DFT results

## ZrSSe (P3m1)
LDA results
volume per atom: 22 Å³ per atom

## Zr$_{3}$Hf$_{2}$CN$_{4}$ (R-3m), +0.5% (0001) biaxial strain
r²SCAN results
density of states N(E) averaged over approximately E$_{F}$ ± 0.2 eV: 0.311 states/eV per atom
E(ε) − E(0): 0.812 meV per atom
⟨σ$_{∥}$⟩ (tension positive): 2.435 GPa

## WVC2 (Pmm2), +3% biaxial strain in the (001) plane
PBEsol results
unit-cell edge length a: 2.843 Å
b lattice parameter: 2.940 Å
c-axis lattice parameter: 4.828 Å
mass per unit volume: 10.65 g/cm^3
average nearest-neighbor distance ⟨d$_{NN}$⟩: 2.160 Å
shortest C–neighbor distance in the first coordination shell: 2.154 Å

## Al$_{2}$GaSb$_{3}$ (Cc)
PBEsol results
remark: doubtful
effective mass of electrons: 0.15 mₑ

## Zn$_{3}$MgO$_{4}$ (P-4m2)
PBE+D3(BJ) results
theoretical minimum direct energy gap: 1.267 eV
experiment: Mg0.25Zn0.75O (alloy, wurtzite, P63mc): band gap = 3.8 eV (film, 300 K, optical absorption)

## GeSi$_{2}$O$_{6}$ (C222), -1% (001) biaxial strain
rigid-ion Morse (force field) results
E(ε) − E(0): 1.223 meV per atom
⟨σ$_{∥}$⟩ (tension positive): -1.323 GPa

## BaHI (P4/nmm), sheared by +1.12% between the [100] and [001] axes
r²SCAN results
effective mass of electrons: 0.46 mₑ

## Pb2ZrTiO6 (R3m)
SevenNet-l3i5 (machine-learned potential) results
energy per atom referenced to the P4/mmm structure: -40.35 meV per atom

## TiWO$_{4}$ (Cmmm)
PBEsol results
distance from titanium to the furthest atom in its first coordination sphere: 1.995 Å

## TiN (Fm-3m), with the lattice vectors of ZrN
r²SCAN results
bulk modulus: 87 GPa
experiment: unstrained TiN (rock salt (B1), Fm-3m): bulk modulus = 288 GPa

## Y2ScInN4 (I4/mmm)
SevenNet-l3i5 (machine-learned potential) results
ΔH$_{f}$: -1.2 eV per atom

## WS$_{2}$ (Pa-3)
rev-vdW-DF2 results
ΔH$_{f}$: -0.3 eV per atom
experiment: WS2 (P63/mmc): formation enthalpy = -259.41 kJ/mol (298 K)